Task: estimate the DFT-r2SCAN result for tetragonal Li2BeGeS4 (I-42m, #121).
Answer: bulk elastic modulus 55 GPa

Q: What does DFT-r2SCAN give for monoclinic Ni4Au2Si7 (C2/m, #12)?
A: The bulk elastic modulus is 167 GPa.

Task: estimate the DFT-r2SCAN result for hexagonal TiAuAl (P6_3/mmc, #194).
Answer: bulk elastic modulus 137 GPa

Q: What does r²SCAN+rVV10 give for cubic perovskite CsCaCl3 (Pm-3m, #221)?
A: The bulk elastic modulus is 30 GPa.
In the lab, it shows a bulk modulus of 25.3 GPa (cubic perovskite, 290 K, high-pressure neutron powder diffraction).